Q: What does rSCAN give for NbCu3 in #221?
A: The formation enthalpy is 0.39 eV atom⁻¹.

Q: What does DFT-PBEsol give for Al6P5As in P-4m2 (+1.6% uniaxial strain along [001])?
A: The cell volume per atom is 21.0 A^3/atom.

Q: What does r²SCAN-L give for Rb2TeO3 in #150 (under biaxial strain of -1.5% in the (0001) plane)?
A: The cell volume per atom is 22.3 A^3/atom.
Experimentally, unstrained Rb2TeO3 (C2/m) has a volume of 22.73 Å³/atom (diffraction).

Task: estimate the DFT-PBEsol result for Fe7Ga in #139 (under biaxial strain of +1.5% in the (110) plane).
Answer: frequency of the lowest Γ-point optical mode (negative values denote imaginary frequencies) 152.7 cm-1

Q: What does CAM-B3LYP+SOC give for LaBiSc2O6 in R3?
A: The frequency of the lowest Γ-point optical mode (negative values denote imaginary frequencies) is 70.99 cm-1.

Q: What does mBEEF give for MgCdZn2O4 in #111?
A: The directionally averaged hole effective mass (harmonic mean) is 0.736 m_0.

Q: What does HSE12 give for Ga2Te5 in #87 (+2.25% strain along the [100] axis, no transverse cell relaxation)?
A: The frequency of the lowest Γ-point optical mode (negative values denote imaginary frequencies) is 62.93 cm-1.

Task: estimate the DFT-HSE06 result for Ag2Cu3 in C2/m.
Answer: frequency of the lowest Γ-point optical mode (negative values denote imaginary frequencies) 98.19 cm-1

Q: What does r²SCAN+SOC give for Bi2In2S5O in #1 (-2.25% (010) biaxial strain, out-of-plane dimension fixed)?
A: The calculated electronic band gap is 1.32 eV.

Task: estimate the DFT-PBEsol result for Zn2SnPbSb4 in #82 (P = 1.5 GPa).
Answer: frequency of the lowest Γ-point optical mode (negative values denote imaginary frequencies) 33.04 cm-1

Q: What does SCAN give for PbB2SeS3 in #5 (remark: doubtful)?
A: The CBM effective mass is 1.08 m_0.

Q: What does PET-OMat-S (machine-learned potential) give for La2InTe in #123?
A: The formation enthalpy is -0.98 eV atom⁻¹.

Task: estimate the DFT-HSE06 result for HfCo2Ag in #123 (at the lattice parameters of HfCo2Cu).
Answer: mean density of states in a window of roughly ±0.2 eV centred on E_F 0.148 states/eV per atom, electron spin polarization in an energy window around E_F -73.97 % and largest atomic spin magnetic moment 0.980 μ_B

Q: What does PET-OMat-S (machine-learned potential) give for AgCNS in C2/c?
A: The cell volume per atom is 20.4 A^3/atom.
Measurements on it find a volume of 18.00 Å³/atom (293 K, diffraction).

Q: What does rVV10 give for Hf3S3SeTe2 in #157?
A: The elastic tensor component C33 is 38.93 GPa, the elastic tensor component C44 is 9.61 GPa and the Poisson's ratio (Voigt–Reuss–Hill average) is 0.239.

Task: estimate the DFT-PBEsol result for GaAl3As3P in Pmm2 (remark: without LO-TO splitting).
Answer: ω_max(Γ) 423 cm-1

Task: estimate the PET-OMat-S (machine-learned potential) result for CdZn2Se2Te in #156.
Answer: B_0 45 GPa

Task: estimate the PET-OMAD-S (machine-learned potential) result for Mg3YPd4 in #123 (remark: without LO-TO splitting).
Answer: ω_max(Γ) 288 cm-1

Q: What does DFT-r2SCAN give for Ir6SiGe in #121 ([001] axis strained uniaxially by +1.5%)?
A: The lattice constant a is 5.239 angstrom, the cell length c is 8.201 angstrom, the volumetric mass density is 18.50 g/cm3, the average nearest-neighbor distance ⟨d_NN⟩ is 2.491 angstrom, the minimum first-shell coordination distance d_min of Si is 2.439 angstrom and the maximum distance from Si to its first-shell neighbors is 2.620 angstrom.

Q: What does WC give for TiCuZn in #194?
A: The mean density of states in a window of roughly ±0.2 eV centred on E_F is 0.670 states/eV per atom.

Q: What does DFT-HSE06 give for LiNbO2 in #194?
A: The calculated electronic band gap is 2.45 eV.

Q: What does TASK give for double perovskite Ba2MnWO6 in #225 (remark: not the ground state)?
A: The net magnetic moment μ is 0.50 μB/atom.

Q: What does DFT-r2SCAN give for Sn2GeS3 in #8 (remark: doubtful: it relaxed to a cell whose proportions differ from the given one's by over 8%)?
A: The cell volume per atom is 24.2 A^3/atom.

Q: What does WC+SOC give for HfAl5 in #65 ([001] axis strained uniaxially by +1%)?
A: The mean density of states in a window of roughly ±0.2 eV centred on E_F is 0.537 states/eV per atom.

Q: What does DFT-PBEsol give for Cd2Zn3Te5 in R3m?
A: The frequency of the lowest Γ-point optical mode (negative values denote imaginary frequencies) is 23.09 cm-1.

Task: estimate the MGGAC result for Li2SrSiO4 in I-42m.
Answer: calculated electronic band gap 6.45 eV

Task: estimate the r²SCAN+D3(BJ) result for HfTa2MoO6 in #146.
Answer: net magnetic moment μ 0.20 μB/atom

Task: estimate the rVV10 result for VOCl in #12.
Answer: formation enthalpy -1.90 eV atom⁻¹
Experimentally, VOCl (orthorhombic, Pmmn) has a formation enthalpy of -609 kJ/mol, or -2.1 eV/atom.

Task: estimate the DFT-r2SCAN result for CaMg2PAs in #156.
Answer: B_0 59 GPa

Task: estimate the DFT-r2SCAN result for La2CN2O2 in #164 (remark: doubtful).
Answer: directionally averaged hole effective mass (harmonic mean) 2.104 m_0

Task: estimate the SCAN result for Mg2HfZrCu4 in #123 (remark: doubtful: it includes the strain energy of another functional's geometry).
Answer: formation enthalpy -0.24 eV atom⁻¹

Task: estimate the DFT-PBEsol result for Y3PtZn3Si2 in #189.
Answer: formation enthalpy -0.80 eV atom⁻¹